[DFT-PBE] ordered Ga0.5Al0.5P (space group P-4m2), at the lattice parameters of GaAlAs2 (remark: without LO-TO splitting): maximum zone-center phonon frequency (no LO-TO splitting) = 364 cm⁻¹
[MEAM (force field)] 2H-carborundum (space group P63mc): lowest ω_opt(Γ) (< 0 if imaginary) = 256.8 cm⁻¹
[DFT-PBEsol] LiInSnO4 (space group Pmc21): me* = 0.24 m₀
[DFT-PBE] ordered PbS0.5Se0.5 (space group R-3m): crystal density = 7.646 g/cm³, ⟨dNN⟩ = 3.037 Å
[DFT-PBEsol] hcp copper, +1.6% biaxial strain in (0001), no Poisson relaxation: near-Fermi-level density of states (DOS, window half-width ≈ 0.2 eV) = 0.324 states/eV per atom, mean carrier speed at the Fermi energy = 9.948 10⁵ m/s, energy difference ΔE with respect to the unstrained lattice = 6.046 meV per atom, average in-plane stress (tensile positive) = 5.649 GPa
[PET-OMat-S (machine-learned potential)] ordered Si1.5Ge0.5C (space group P63mc) (remark: without LO-TO splitting): maximum zone-center phonon frequency (no LO-TO splitting) = 823 cm⁻¹
[r²SCAN+D3(BJ)-ATM] AlBNP (space group P3m1): ΔEf = -0.9 eV/atom
[DFT-PBE] CoNiCuAl3 (space group P3m1) (remark: doubtful: it includes the strain energy of another functional's geometry): ΔEf = -0.5 eV/atom
[HSE03] SbInNi2O6 (space group R3), +1% biaxial strain in the (0001) plane: computed smallest valence-to-conduction band gap at the same k-point = 2.403 eV, max. atomic spin moment ms = 1.687 μB; vs expt.: unstrained SbInNi2O6 (trigonal corundum-related Ni3TeO6 type, R3): ordered moment 1.89 μB (for Ni, 1.7 K, neutron powder diffraction)
[PET-OMat-S (machine-learned potential)] CdZn2P2 (space group P-42m): mean atomic volume = 21 A^3/atom
[DFT-PBE] ordered In0.5Ga0.5P (space group P3m1): mh* (harmonic average over directions) = 0.163 m₀
[DFT (LDA)] zincite (zinc monoxide), uniaxial [1-100] strain of +2%: mean atomic volume = 11 A^3/atom; vs expt.: unstrained ZnO (P63mc): volume 11.80 Å³/atom (diffraction)